Simulation summary

Calculations on tetragonal LiTh₃AsO₅ (P4/nmm, No. 129) with r²SCAN yield a net magnetic moment μ of 0.00 μ_B/atom.
Calculations on cubic tin tetraiodide (SnI₄) (P4̄3m, No. 215) with r²SCAN+rVV10 yield a density of 4.62 g cm⁻³, an energy relative to the most stable decomposition products of 31 meV/atom and an atomization energy per atom of 2.23 eV per atom. In experiments on SnI4 (Pa-3), the cohesive energy is 1.91 eV per atom (heats of formation). In experiments on SnI4 (cubic, Pa-3), the density is 4.473 g/cm³ (273 K).
Calculations on PbSn2O6 (Cm) with r²SCAN yield a density of 7.45 g cm⁻³, an energy relative to the most stable decomposition products of 69 meV/atom and an atomization energy per atom of 4.43 eV per atom.
With HSE06 with spin-orbit coupling, we obtain for trigonal NaBi₂H₂I (P3̄m1, No. 164) an E_g (HSE06+SOC) of 0.45 eV.
Calculations on BaAu2GeSe4 (I222) with r²SCAN+rVV10 yield an electron density-of-states effective mass of 0.46 m0, an effective electron mass m_n* in the direction of lowest mass of 0.39 m0, a maximum directional electron effective mass of 0.57 m0, an interband spacing to the next-higher band at the electron band edge of 1.67 eV, a valence-band DOS effective mass of 0.59 m0 and an effective hole mass m_h* along the direction of smallest mass of 0.26 m0.
Calculations on hexagonal actinium zirconium bismuth antimonide Ac₃ZrBi₂Sb₃ (P6₃/mcm, No. 193) with r²SCAN+rVV10 yield a net magnetic moment μ of 0.00 μ_B/atom.
Calculations on Mg2Rh3Al2 (I4/mmm) (species: O2) with r²SCAN yield a −ΔE_rxn for O₂ uptake of 11.74 eV per molecule and a gravimetric O₂ uptake in the first step of 2.6 %.
With r²SCAN+rVV10, we obtain for LiAlGeSe4 (I-4) a calculated VBM–CBM gap of 1.36 eV.
Calculations on CsAu3Se2 (P-3m1) with HSE06 yield a calculated VBM–CBM gap of 2.45 eV.
With r²SCAN+rVV10, we obtain for monoclinic trisulfur dibromide (S₃Br₂) (P2/c, No. 13) a density of 3.03 g cm⁻³, an energy relative to the most stable decomposition products of 57 meV/atom and an atomization energy per atom of 2.42 eV per atom.
With r²SCAN+rVV10, we obtain for trigonal ZrSn₂SeS₅ (P3m1, No. 156) a heat of formation of -0.91 eV per atom.
Calculations on tetragonal beryllium diphosphide (BeP₂) (I4₁/amd, No. 141) with r²SCAN yield a density of 2.51 g cm⁻³, an energy relative to the most stable decomposition products of 62 meV/atom and an atomization energy per atom of 3.86 eV per atom. Experimentally, BeP2 (phase not stated) has a density of 2.49 g/cm³.
With r²SCAN, we obtain for trigonal intermetallic Li₂Au₃Sn (P3̄m1, No. 164) a line resistivity at 8 nm linewidth and 300 K (square cross-section, r2SCAN) of 28.6 micro-ohm cm.
With r²SCAN+rVV10, we obtain for monoclinic AsTeCl (C2/m, No. 12) an electron density-of-states effective mass of 0.47 m0, an effective electron mass m_n* in the direction of lowest mass of 0.21 m0, a maximum directional electron effective mass of 0.54 m0, an interband spacing to the next-higher band at the electron band edge of 1.51 eV, a valence-band DOS effective mass of 1.09 m0 and an effective hole mass m_h* along the direction of smallest mass of 0.23 m0.
With r²SCAN, we obtain for monoclinic intermetallic Mg₃NiZnSn₃ (Cm, No. 8) an atomic volume of 21.9 Å³/atom.
Calculations on tetragonal lithium nickel phosphide LiNi₂P₂ (I4/mmm, No. 139) with r²SCAN yield an atomic volume of 12.7 Å³/atom. When LiNi2P2 (I4/mmm) is measured, the volume is 13.04 Å³/atom (diffraction).